Calculated properties

When ordered CuCl0.75Br0.25 in P3m1, No. 156 is calculated with GFN1-xTB (tight binding), the mean electron effective mass is 0.39 m_e.
When L12 Cu3Pt (at the lattice parameters of PtNi3) is calculated with DFT (PBE), the density of states within about 0.2 eV of the Fermi level is 0.426 states/eV per atom, the shear modulus (Hill average) is 70.37 GPa, the Young's modulus (Hill average) is 191.3 GPa, the elastic constant C11 is 276.8 GPa, the elastic constant C12 is 202.1 GPa and the elastic constant C44 is 107.4 GPa.
We ran PBE+D3(BJ) on ordered In0.5Ga0.5S in P-6m2, No. 187 and found that its bulk modulus is 32 GPa.
We ran r²SCAN+rVV10 on CrNbO4 (chromium niobate) in I-4m2, No. 119 (+1% biaxial strain parallel to (110), zero out-of-plane strain) and found that its largest spin moment on one atom is 2.862 μB.
We ran SevenNet-0 (machine-learned potential) on WAgKCl6 in F-43m, No. 216 and found that its volume is 26.4 Å³/atom.
When an atomically thin sheet of SnCuO2 (-1% uniaxial strain along the shortest lattice vector) is calculated with DFT (PBEsol) (remark: doubtful), the work function is 5.15 eV.
We ran DFT (PBEsol) on Mn2Sb (dimanganese antimonide) in P4/nmm, No. 129 (ferromagnetic order) and found that its lattice constant a is 3.865 Å, its lattice constant c is 6.222 Å, its density is 8.278 g/cm³ and its mean distance to the nearest neighbour is 2.614 Å. In experiments on Mn2Sb (tetragonal, P4/nmm), a = 4.088 Å and the density is 7 g/cm³ (298 K).
When Sb2S3 in R-3m (+0.75% biaxial strain in the (0001) plane) is calculated with hybrid DFT (HSE06), the computed smallest direct gap is 0.541 eV. Measurements on unstrained Sb2S3 (Pnma) find a smallest direct gap of 1.72 eV (single crystal, optical absorption).
When CuAu-ordered In0.5Ga0.5Sb is calculated with DFT (PBE), the volume is 33.1 Å³/atom.
We ran DFT (PBE) on Mo2WVSi8 in I-4m2, No. 119 and found that its lattice constant a is 4.532 Å, its lattice constant c is 15.75 Å, its density is 6.688 g/cm³ and its mean distance to the nearest neighbour is 2.589 Å.
We ran DFT (r2SCAN) on PdNiS2 in Pmm2 and found that its computed band gap is 0.00 eV.
We ran DFT (LDA) on NaCl-type lanthanum monosulfide and found that its density of states within about 0.2 eV of the Fermi level is 0.558 states/eV per atom and its mean Fermi velocity is 7.082 10⁵ m/s.
We ran GW (G0W0@LDA) on zincblende boron phosphide and found that its computed smallest direct gap is 4.259 eV. Experimentally, BP (F-43m) has a smallest direct gap of 4.25 eV (film, photo- and electroreflectance).
We ran DFT (PBEsol) on CuInO2 (copper indium oxide) in P3m1, No. 156 (uniaxially strained by +3% along [0001]) and found that its density of states within about 0.2 eV of the Fermi level is 0.439 states/eV per atom, its mean Fermi velocity is 1.909 10⁵ m/s, its energy relative to the unstrained cell is 2.411 meV/atom and its uniaxial stress, positive in tension is 2.268 GPa.
We ran DFT (LDA) on cubic perovskite cesium germanium bromide and found that its hole mass (harmonic mean over directions) is 0.056 m_e.
We ran DFT (PBE) on TiLa2PbO6 in R-3, No. 148 and found that its bulk modulus is 93 GPa.